Y2Pt3Cu (#166); DFT-LDA; E_form -0.99 eV per atom
Li2Ga2Se3Te (#5), -2% biaxial strain in the (010) plane; DFT (PBEsol); atomic volume 24.0 A^3/atom
Cr3MnSn2 (#99); DFT (PBEsol); calculated band gap 0.00 eV
Rb2GaF5 (#123); HSE06 hybrid DFT; K0 24 GPa
InGaAlVAs4 (#6); HSE06 hybrid DFT; atomic volume 24.5 A^3/atom
B2 rhodium aluminide, +1% uniaxial strain along [110]; PBEsol+DMFT; largest long-lived d-shell local moment in the paramagnetic state 0.055 μ_B; largest instantaneous d-electron local moment 1.122 μ_B; mass enhancement factor 1.071
GaAl3N2P2 (#156); MACE-MPA-0 (machine-learned potential); K0 99 GPa
ScTiRe4 (#216); optB88-vdW; E_form -0.25 eV per atom
Ru2AgCu3 (#38), at 3 GPa; HSE06 hybrid DFT; DOS near EF (about ±0.2 eV) 0.650 states/eV per atom
Ta2O5 (Cmmm); optPBE-vdW; lowest zone-centre optic mode frequency (negative when imaginary) -25.72 cm⁻¹
hexagonal cadmium(II) sulfide, +1% uniaxial strain along [11-20]; PET-OMAD-S (machine-learned potential); atomic volume 24.8 A^3/atom [measured: unstrained CdS (P63mc): volume 25.12 Å³/atom (diffraction)]
SrSn3Se4 (#65); DFT (PBEsol); K0 53 GPa
InHBr (#71); DFT (PBEsol) (remark: doubtful); lowest zone-centre optic mode frequency (negative when imaginary) -41.93 cm⁻¹
Cu4Hg2SiGeS8 (#6), +1% uniaxial strain along [100], other dimensions held; DFT (PBEsol); lowest zone-centre optic mode frequency (negative when imaginary) 33.89 cm⁻¹
Rb2TlKH4 (#65); revPBE0; atomic volume 25.5 A^3/atom
Ba2Ga2TaNbO10 (P-1); HLE16; reciprocal of the direction-averaged inverse hole effective mass 3.270 m_e
Ba2Mg2SeS3 (#25), -1% uniaxial strain along [001]; DFT (PBEsol) (remark: without LO-TO splitting); maximum zone-center phonon frequency (no LO-TO splitting) 340 cm⁻¹
Mg3Zn2O5 (R-3m); r2SCAN meta-GGA; mean κ_lat (T = 300 K) 10.81 W/mK; κ_lat ⊥ c at 300 K 12.68 W/mK; lattice thermal conductivity in the c direction at 300 K 7.069 W/mK; κl,avg (300 K, no isotope scattering) 11.13 W/mK
ScNi2Si2 (#139); DFT-LDA; E_form -0.88 eV per atom
TaIrRhZn (#119); r2SCAN meta-GGA; E_form -0.65 eV per atom
BiSbF6 (#38); DFT-LDA; atomic volume 13.0 A^3/atom
Ca2AuAs (#225); r2SCAN+D3(BJ); calculated direct gap Eg,dir 0.542 eV
BaAu2SiSe4 (#23); PET-MAD-S 1.6 (machine-learned potential) (remark: without LO-TO splitting); maximum zone-center phonon frequency (no LO-TO splitting) 400 cm⁻¹
Zr3In (Pm-3n); PET-OMAD-S (machine-learned potential); G_VRH 31.45 GPa; Young's modulus (Voigt–Reuss–Hill average) 84.92 GPa; single-crystal elastic constant C11 172.0 GPa; single-crystal elastic constant C12 55.65 GPa; single-crystal elastic constant C44 20.29 GPa; Poisson's ratio (Voigt–Reuss–Hill average) 0.350